Simulation summary

Calculations on IrNiSi2 [Pmn21, #31] with GGA-PBEsol (remark: doubtful: it includes the strain energy of another functional's geometry) yield a ΔEf of -0.67 eV per atom.
With rev-vdW-DF2, we obtain for WMo3Se3Te5 [P3m1] a ΔEf of -0.34 eV per atom.
Calculations on Ag3SbO3 [R3c] with MACE-MPA-0 (machine-learned potential) yield a volume of 15.4 Å³ per atom.
With HSE06@PBE, we obtain for CdZnSn2O6 [R3, #146] a theoretical band-gap energy of 2.89 eV.
With GGA-PBE, we obtain for Fe [Fm-3m, #225] (remark: doubtful) a volume of 10.2 Å³ per atom. In experiments on Fe (Im-3m), the volume is 11.78 Å³/atom (298 K, diffraction).
Calculations on NiSi [Pmmn] with GGA-PBE yield a density of electronic states g(E) within roughly 0.2 eV on either side of the Fermi level of 0.292 states/eV per atom and a mean carrier speed at the Fermi energy of 5.786 10⁵ m/s.
With GGA-PBE, we obtain for W3MoB8 [P3m1] a cell length a of 3.017 Å, a length of lattice vector c of 14.04 Å, a density of 11.02 g cm⁻³ and an average distance from each atom to its closest neighbor of 1.939 Å.
With PET-OMat-S (machine-learned potential), we obtain for Cd3GaN [Pm-3m, #221] a volume of 20.2 Å³ per atom.
With rev-vdW-DF2, we obtain for AuI [P42/ncm, #138] an isotropic shear modulus μ (Hill approximation) of 6.83 GPa, a Hill Young's modulus EH of 17.89 GPa, an elastic constant C11 of 26.09 GPa, an elastic constant C12 of 9.16 GPa and an elastic constant C13 of 11.71 GPa.
Calculations on BaPbHfZrO6 [I-4, #82] with mBJ yield a conduction-band effective mass of 0.54 m_e.
Calculations on ScGa2AlN4 [Pm, #6] with GGA-PBE yield a lowest optical phonon frequency at Γ (imaginary shown as negative) of 141.4 1/cm.
With r2SCAN meta-GGA, we obtain for Al3As2Sb [P3m1, #156] (remark: without LO-TO splitting) a highest optical phonon frequency at Γ of 375 1/cm.